Cu3Ni3Sn2 (space group Fmmm); PET-OMat-S (machine-learned potential) (remark: doubtful: the cell and its end members may not have kept one structure); energy of mixing from Ni3Sn and Cu3Sn in the Pm-3m structure -5.264 meV/atom
ZrVB$_{4}$ (space group Immm); r2SCAN meta-GGA; density of states within about 0.2 eV of the Fermi level 0.380 states/eV per atom; Drude plasma energy (mean over directions) 5.193 eV; resistivity times mean free path, ρλ (mean over directions) 9.759 10⁻¹⁶ Ω m²
LaYInAl (space group F-43m); rev-vdW-DF2 (remark: without LO-TO splitting); highest zone-center phonon frequency 202 cm-1
Sr$_{3}$ZnN$_{2}$O (space group P4/mmm); GGA-PBEsol (remark: without LO-TO splitting); highest zone-center phonon frequency 671 cm-1
Li$_{6}$Cl$_{2}$IBr$_{3}$ (space group P1); PET-OMAD-S (machine-learned potential); formation energy -1.65 eV/atom
Na$_{4}$H$_{2}$O$_{2}$BrCl (space group Pm); GGA-PBEsol; mean electron effective mass 0.38 m_e
CaFe$_{2}$Si$_{2}$ (space group I4/mmm); HSE12 (remark: doubtful); volume 17.2 Å³/atom
MgCd$_{2}$S$_{2}$Te (space group P3m1), at 3 gigapascals; HISS (remark: without LO-TO splitting); highest zone-center phonon frequency 330 cm-1
wurtzite MgSe (space group P63mc), -1.5% biaxial strain in the (10-10) plane; MN12-SX; calculated smallest direct gap 3.721 eV; vs measured: unstrained MgSe (zincblende, F-43m): band gap 4.0 eV
GaNbO4 (space group C2/m), +0.75% biaxial strain in the (001) plane; GGA-PBEsol; volume 12.6 Å³/atom; vs measured: unstrained GaNbO4 (C2): volume 12.59 Å³/atom (diffraction)
BeAl$_{2}$Te$_{3}$Se (space group P1); HISS; calculated band gap 2.71 eV
alpha-Sn (space group Fd-3m); v2-sregTM; density of states within about 0.2 eV of the Fermi level 0.040 states/eV per atom
ZnLaAg$_{2}$ (space group R-3m); HSE06 hybrid DFT; volume 23.0 Å³/atom
V$_{5}$Ni (space group P2/m); MEAM (force field); shear modulus (Hill average) 71.88 GPa; Young's modulus (Hill average) 189.9 GPa; Poisson's ratio (Hill average) 0.321; longitudinal speed of sound in a polycrystal 6.440 km/s; transverse speed of sound in a polycrystal 3.306 km/s; elastic Debye temperature 466.6 K
CaOCl (space group C2/m); rVV10; calculated band gap 2.61 eV
Zr3TeSe5 (space group P31m); r2SCAN+D3(BJ); lowest optical phonon at the zone centre (negative if imaginary) 65.39 cm⁻¹